r2SCAN gives Au₁₂Re₃WTa₈ (#6) a formation energy of -0.2 eV/atom. TASK gives chromium dinitride (#187) a theoretical direct–fundamental bandgap difference (TASK) of 0.37 eV. HSE06+D3 gives ZnIn2SiSb4 (I-42m) an average volume per atom of 30 A^3/atom. r²SCAN+rVV10 gives Be₄CdTe₅ (#115) a theoretical density of 5.32 g cm⁻³ and an E_hull (compound itself excluded from the hull) of 34 meV/atom. PBEsol gives sodium magnesium phosphate (#173) a shear modulus of 21 GPa and an elastic modulus (E) of 53 GPa. r2SCAN predicts that WHg₂O₅ (#1) has a formation energy of -1.3 eV/atom. HSE06 gives Ba6Y17InO32 (Pm) a theoretical E_gap of 2.7 eV. r²SCAN+rVV10 gives MoVTe₂Cl₆O₃F₇ (#6) a theoretical density of 3.64 g cm⁻³ and a crystal binding energy relative to isolated atoms of 3.82 eV/atom. r²SCAN, with independent particles gives AlYGe (#63) (gap: HSE06) a layer thickness d (OD = 3, λ = 193 nm) of 44 nm, a film refractive index at 193 nm of 1.19 and an Im(ñ) of the film at 193 nm of 2.50. As measured, TbCrO4 (I41/a) has an ordered moment of 8.97 μB (for Tb, at 2 K, by neutron diffraction, on a powder). r²SCAN+rVV10 gives TbCrO4 (I41/amd) (remark: 4f moments left out) a maximum local magnetic moment of 0.81 μ_B, a μ_0M_s of 0.15 T and an energy gain of the FM state over the most stable alternative spin configuration of 17 meV per magnetic atom. Boltzmann equation in r²SCAN+U gives Ni2PtO4 (Cmmm) (temperature: 300) (remark: without scattering by spins) an isotropically averaged lattice contribution to the thermal conductivity at 300 K (DFT+U, r2SCAN functional) of 18.2 W m-1 K-1, a smallest principal value of the lattice thermal conductivity tensor at 300 K from the Boltzmann transport equation with r²SCAN+U of 11.20 W m-1 K-1 and a κL,max/κL,min at 300 K from the r²SCAN+U phonon BTE of 2.83. Experimentally, NiP2 (C2/c) has an optical gap of 0.73 eV (300 K, direct). HSE06 predicts that monoclinic nickel diphosphide (#15) has a theoretical E_gap of 1.1 eV. r2SCAN predicts that Ni2GaGe (Fm-3m) has a bulk modulus B0 of 165 GPa. r²SCAN+D4 predicts that TiSe₅ (#63) has an average volume per atom of 25 A^3/atom. r2SCAN gives bornhardtite (tricobalt tetraselenide) a shear modulus of 50 GPa and an elastic modulus (E) of 126 GPa. ensemble Monte Carlo (on r²SCAN's valleys corrected by HSE06, with an input set by hand) gives ZnHgMg₂Te₄ (#82) (bands: hse06, direction: fastest, kelvin: 300, field: 100, length: 50, alpha: 0.95, height: 0.79) (remark: with an input chosen by hand) an electron peak velocity v_peak of 1.39 10⁷ cm/s, an applied field needed to bring electrons to 90% of their highest drift velocity of 22 kV/cm, an electric field at peak electron drift velocity of 29 kV/cm, a (v_peak − vd(2E_peak))/v_peak for electrons of 28 %, an electron vd (100 kV/cm) of 0.77 10⁷ cm/s and a mean electron energy ⟨E⟩ (F = 100 kV/cm) of 0.774 eV. r2SCAN gives tetragonal lithium metaborate (temperature: 300, grain: 20) a c-axis phonon thermal conductivity κph at T = 300 K (Boltzmann transport equation, r²SCAN meta-GGA) of 37.89 W m-1 K-1. Boltzmann equation in r²SCAN+U predicts that NiMgO₂ (#131) (remark: without scattering by spins) has a κL,max/κL,min at 300 K from the r²SCAN+U phonon BTE of 1.02, a smallest principal value of the lattice thermal conductivity tensor at 300 K from the Boltzmann transport equation with r²SCAN+U of 39.12 W m-1 K-1, an average lattice thermal conductivity at 300 K from the Boltzmann transport equation with r2SCAN+U of 39.36 W m-1 K-1 and a κl,avg at T = 300 K and grain size d = 20 nm from r²SCAN+U of 7.2 W m-1 K-1. r2SCAN predicts that Sc₆N₅ (#12) has a formation energy of -2.0 eV/atom. Boltzmann equation in PET-MAD, on a structure that the potential relaxed and DFT didn't predicts that ordered Ba₀.₅Sr₀.₅Te (#123) (temperature: 300) has an off-diagonal fraction κOD/κL at 300 K (phonon Boltzmann transport, MLFF) of 5.19 %, a four-phonon scattering rate normalized to the total rate for heat-carrying phonons at 300 K (BTE with MLP force constants) of 15.2 %, a phonon mean free path at 50% cumulative lattice thermal conductivity at 300 K (BTE, machine-learning potential) of 27.7 nm, a κL along a at 300 K (MLIP, BTE) of 6.17 W m-1 K-1, a κph,b (300 K, MLIP + BTE) of 6.17 W m-1 K-1 and a MLIP-based BTE lattice thermal conductivity along c at 300 K of 3.96 W m-1 K-1. r2SCAN predicts that RuCo₃N₄ (#215) has a theoretical density of 6.83 g cm⁻³, an E_hull (compound itself excluded from the hull) of 118 meV/atom, a crystal binding energy relative to isolated atoms of 4.84 eV/atom and a D(EF) of 0.47 per eV per atom. Boltzmann equation in PET-MAD, on a structure that the potential relaxed and DFT didn't predicts that LiIrSe2 (R-3m) (temperature: 300) has a mode-averaged relative phonon linewidth ⟨Γ/ω⟩ (MLFF + BTE, 300 K) of 17.77 %. r²SCANh gives NdGeTaO6 (P312) (remark: without LO-TO splitting) a top zone-centre optical mode of 778 cm^-1. strained cells' levels (r²SCAN, without spin-orbit coupling) gives BiPdLa (#216) (temperature: 300, bands: hse06, carriers: holes, doping: 19) a hole deformation potential of 1.2 eV. r2SCAN predicts that a (110)-oriented Ga₆Er surface (#125) has a surface energy per unit area of 0.9 J/m2. r2SCAN predicts that Ta₁₂C₇N (#1) has a theoretical E_gap of 0.0 eV. PBEsol predicts that B4CN2 (P42/mmc) has a theoretical density of 2.96 g cm⁻³, an E_hull (compound itself excluded from the hull) of 320 meV/atom and a D(EF) of 0.15 per eV per atom. r²SCANh gives Ti4Ta2O13 (C2/c) a formation energy of -3.2 eV/atom. r2SCAN predicts that Pr2MgNiO6 (P63mc) has a formation energy of -2.7 eV/atom. HSE06+D3 predicts that Sb₂TeSe₂ (#166) (remark: without LO-TO splitting) has a top zone-centre optical mode of 208 cm^-1. r²SCAN0 gives Sr3Lu4O9 (R32) a theoretical E_gap of 5.7 eV. r2SCAN predicts that AlSc₃La₄O₁₂ (#14) has an optical dielectric constant of 4.58, a lowest optical phonon frequency ω_opt(Γ) of 65 cm^-1, a highest phonon frequency at Γ with the non-analytical term correction of 713 cm^-1 and a mean wavenumber of the polar vibrational modes of 184 cm^-1.